Calculated properties

With DFT (PBEsol), we obtain for Ti3Zn5 [Pmmm] an average volume per atom of 14.6 Å³/atom.
With DFT (PBEsol), we obtain for orthorhombic Co6PdMn5 [No. 65] an average volume per atom of 11.3 Å³/atom.
With r2SCAN meta-GGA, we obtain for Hf3Zr3PtSb2 [P-62m] (-1% biaxial strain in the (11-20) plane) an average volume per atom of 21.3 Å³/atom.
Calculations on orthorhombic MoCrAs2 [No. 26] (at 4 GPa) with CHGNet 0.3.0 (machine-learned potential) yield an average volume per atom of 15.4 Å³/atom.
Calculations on antifluorite dimagnesium carbide (+2% uniaxial strain along [111]) with PBEsol+D3(BJ) yield an average volume per atom of 13.0 Å³/atom.
Calculations on elpasolite YNaCs2Br6 (-0.8% biaxial strain in the (001) plane) with DFT (PBEsol) yield an average volume per atom of 34.9 Å³/atom. In the lab, unstrained YNaCs2Br6 (Fm-3m) shows a volume of 36.12 Å³/atom (diffraction).
With rVV10, we obtain for hexaiodobenzene (C6I6) an average volume per atom of 25.0 Å³/atom. As measured, it has a volume of 25.07 Å³/atom (100 K, diffraction).
Calculations on Pd6SbTe2 [I4mm] (at 5 GPa) with DFT (PBEsol) yield an average volume per atom of 17.9 Å³/atom.
Calculations on cubic ZnCdRb2F6 [No. 225] with PET-MAD-S 1.6 (machine-learned potential) yield an average volume per atom of 15.4 Å³/atom.
With HSE06 hybrid DFT, we obtain for tetragonal WZr2Si2 [No. 127] an average volume per atom of 16.9 Å³/atom.
With DFT (PBEsol), we obtain for cubic Sn2Ir [No. 225] an average volume per atom of 21.2 Å³/atom. In experiments on it, the volume is 21.22 Å³/atom (diffraction).
With SevenNet-0 (machine-learned potential), we obtain for tetragonal PdCoSi [No. 129] an average volume per atom of 12.8 Å³/atom.